Within PBE, CaMg₂Bi₂ (P3̄m1, no. 164) (-4.5% uniaxial strain along [11-20]) is found to have a computed band gap of 0.4 eV. Within LDA, GaGeSbSe₄ (I4̄m2, no. 119) (at 1.5 GPa) is found to have a density of states within about 0.2 eV of the Fermi level of 0.305 states/eV per atom. Within PBEsol, zeta-FeZn₁₃ (+0.5% biaxial strain in the (001) plane) is found to have a density of states within about 0.4 eV of the Fermi level of 0.300 states/eV per atom and a mean in-plane stress, positive in tension of 0.852 GPa. Within rigid-ion Morse (force field), ordered Si₀.₇₅Ge₀.₂₅O₂ (Pmm2, no. 25) is found to have a volume of 9 Å³/atom. CaAl2 (P6/mmm) (started as P-3m1) was studied in r²SCAN, where its density of states within about 0.2 eV of the Fermi level equals 0.391 states/eV per atom and its energy relative to the P6/mmm structure equals 1.24 meV/atom. chalcopyrite silver aluminum telluride (+1.5% biaxial strain in the (001) plane) was studied in HSE06@PBE, where its computed band gap equals 1.8 eV. Experiment gives unstrained AgAlTe2 (I-42d) a band gap of 2.3 eV. NiAs-type PtSn (-3% uniaxial strain along [11-20]) was studied in PBEsol, where its volume equals 20 Å³/atom. As measured, unstrained PtSn (P63/mmc) has a volume of 19.81 Å³/atom (diffraction). Within LDA, Ag₂SrSnS₄ (C2/m, no. 12) is found to have a volume of 20 Å³/atom. Co2PtNiGe8 (C2/m) (-0.8% biaxial strain in the (001) plane) was studied in r²SCAN, where its density of states within about 0.4 eV of the Fermi level equals 0.281 states/eV per atom, its energy relative to the unstrained cell equals 1.138 meV/atom and its mean in-plane stress, positive in tension equals -1.426 GPa. Within HSE06@PBE, ordered Ba₀.₅Ca₀.₅O (P4/mmm, no. 123) is found to have a computed band gap of 3.9 eV. Within PET-OMAD-S (machine-learned potential), ordered Si₀.₅Ge₀.₅ (P3m1, no. 156) is found to have a volume of 21 Å³/atom. Within PBE, ordered MoSe₀.₂₅Te₁.₇₅ (P3m1, no. 156) (+1% biaxial strain in the (0001) plane) (remark: doubtful) is found to have an electron effective mass of 0.79 m_e. Ge₂SiN₄ (Cc, no. 9) (+1.12% shear strain between [010] and [001]) was studied in AM05, where its computed smallest direct gap equals 2.817 eV. ordered Sc₀.₅Al₀.₅N (P3m1, no. 156) (-0.75% uniaxial strain along [0001]) was studied in rev-vdW-DF2, where its computed smallest direct gap equals 3.204 eV. Al₃P₂As (P3m1, no. 156) was studied in PBE+D3(BJ), where its computed smallest direct gap equals 2.420 eV. Within HSE06@PBE, cubic strontium fluoride (+2.4% biaxial strain in the (110) plane, other dimensions held) is found to have a computed smallest direct gap of 8.899 eV. Within PBEsol, MgCoGeO₄ (Imma, no. 74) is found to have a volume of 10 Å³/atom. Within PBE, B2 RuGa is found to have a density of states within about 0.2 eV of the Fermi level of 0.945 states/eV per atom, a mean Fermi velocity of 4.592 10⁵ m/s, a Drude plasma energy (mean over directions) of 7.313 eV and a resistivity times mean free path, ρλ (mean over directions) of 5.826 10⁻¹⁶ Ω m². Within PBEsol, Cs2AgYF6 (Fm-3m) (on the lattice of Cs2NaYF6) (remark: doubtful) is found to have a hole mass (harmonic mean over directions) of 2.007 m_e. Within PBE0, boron nitride (BN) (P6₃/mmc, no. 194) is found to have a computed band gap of 5.7 eV. In experiments on it, the band gap is 6.4 eV (hexagonal, approximate). Within revPBE, beta-silicon nitride is found to have a mean electronic relative permittivity of 4.253, a long-wavelength refractive index (mean over directions) of 2.062 and a birefringence (extraordinary less ordinary index) of 0.021. In the lab, it shows an electronic permittivity of 4 and a refractive index of 2.04 (β, single crystal, at 589 nm, along c, immersion). NbSSe (R3m) (-0.8% biaxial strain in the (0001) plane) was studied in PBE+D3(BJ), where its density of states within about 0.2 eV of the Fermi level equals 0.865 states/eV per atom, its mean Fermi velocity equals 2.364 10⁵ m/s, its energy relative to the unstrained cell equals 1.914 meV/atom and its mean in-plane stress, positive in tension equals -1.817 GPa. Within PBE, BaSrCoNiO₅ (Pmmm, no. 47) (-4.5% biaxial strain in the (100) plane, other dimensions held) is found to have a density of states within about 0.2 eV of the Fermi level of 0.730 states/eV per atom, a spin polarisation near the Fermi level of -73.52 %, a largest spin moment on one atom of 2.073 μB, an energy relative to the unstrained cell of 51.02 meV/atom and a mean in-plane stress, positive in tension of -15.32 GPa. PdPt₃SiGe₃ (Pm, no. 6) (-0.8% biaxial strain in the (010) plane) was studied in SevenNet-l3i5 (machine-learned potential), where its volume equals 16 Å³/atom.